At the vdW-DF level, Sc5Pt4Ga (P4/mmm) (remark: doubtful) shows a near-Fermi-level density of states (DOS, window half-width ≈ 0.2 eV) of 0.606 states/eV per atom.
According to HSE, TiSn2S6 (P-31m) has a calculated energy gap of 0.99 eV.
According to r²SCAN+D3(BJ), CClN (I4mm) (pressurized to 4.5 GPa) has a mean atomic volume of 17.5 Å3/atom. When CClN (Pmmn) at ambient pressure is measured, the volume is 21.63 Å³/atom (diffraction).
At the PBEsol+SOC level, CsScMnI6 (P312) shows a magnetic moment per atom of 0.56 Bohr magnetons per atom.
At the GFN1-xTB (tight binding) level, PtNb2Se6 (C2/m) ((010)-plane biaxial strain: +1.6%) shows a near-Fermi-level density of states (DOS, window half-width ≈ 0.2 eV) of 0.411 states/eV per atom.
According to DD-r²SCANH, K4Au2PBi (Amm2) (ε_[100] = +2%, uniaxial) has a calculated energy gap of 1.81 eV.
At the GGA-PBEsol level, Ti4N3 (I4/mmm) (pressurized to 10 GPa) shows an optical reflectivity at a wavelength of 589 nm of 56.12 %, a refractive index n (λ = 589 nm) of 2.639, an absorption index k at 589 nm of 3.288, a refractive index n (λ = 193 nm) of 2.019 and an absorption index k at 193 nm of 1.800.
According to r²SCAN, Rb2Se5 (C2/m) has a conduction-band effective mass of 0.65 m0.
According to PBEsol+SOC, BaSn2 (P6/mmm) (remark: doubtful) has an average vF of 5.347 10⁵ m/s.
At the GGA-PBEsol level, Cu2SnTe3 (Imm2) (pressurized to 2 GPa) shows a mean atomic volume of 27.0 Å3/atom.
According to GGA-PBEsol, Ti3MoRu2 (P4/mmm) (remark: without LO-TO splitting) has a highest-frequency Γ mode without LO–TO splitting of 350 cm^-1.
According to BEEF-vdW, ordered In0.5Ga0.5Bi (P3m1) has a mean atomic volume of 38.1 Å3/atom.
According to GGA-PBEsol, Hf4ZrN4 (I4/m) has a lowest q = 0 optical phonon frequency ν_opt (minus sign if imaginary) of 128.3 cm^-1.
At the HSE level, InGa2AlAs4 (P-42m) shows a heat of formation of -0.48 eV/atom.
According to r²SCAN, HfLi4Zn (F-43m) has a heat of formation of 0.26 eV/atom.
At the r²SCAN level, Ag (I4/mmm) (remark: doubtful: the cell is unstable against strain in DFT) shows a stiffness matrix element C11 of 93.40 GPa, a stiffness matrix element C12 of 110.5 GPa, a stiffness matrix element C13 of 100.0 GPa, a stiffness matrix element C33 of 111.2 GPa and a stiffness matrix element C44 of 52.27 GPa.
According to PET-OMat-S (machine-learned potential), Sc2Ir2Al (Immm) has a mean atomic volume of 18.0 Å3/atom.
At the HSE level, Si2CGe (Pmc21) (-1.5% biaxial strain in the (100) plane, other dimensions held) shows a calculated energy gap of 0.00 eV.
According to r²SCAN+rVV10, Li2Si3O7 (Pbcm) (+0.8% uniaxial strain along [100]) has a calculated lowest direct band-gap energy E_dir of 5.965 eV.
According to GGA-PBEsol, Ag4TiGeS6 (Cm) (at 8 GPa) has a volumetric mass density of 5.972 g cm⁻³, an average distance from each atom to its closest neighbor of 2.327 Å and a mean bond length between the Ti site and its 4 nearest neighbours of 2.355 Å.
According to mBEEF, Mg2Ir2Ga3 (C2/m) (+1.2% biaxial strain in the (001) plane) has a near-Fermi-level density of states (DOS, window half-width ≈ 0.2 eV) of 0.381 states/eV per atom.
According to PET-OMAD-S (machine-learned potential), V6C3O (R3) has a bulk modulus of 256 GPa.
At the GGA-PBEsol level, FeMn2Ni (P2/m) (remark: doubtful) shows a mean bond length between the Mn site and its 12 nearest neighbours of 2.467 Å.
According to HSE, Cs2CrClBr5 (I4mm) ((001)-plane biaxial strain: -2.4%) has a largest local magnetic moment (spin contribution) of 3.039 Bohr magnetons.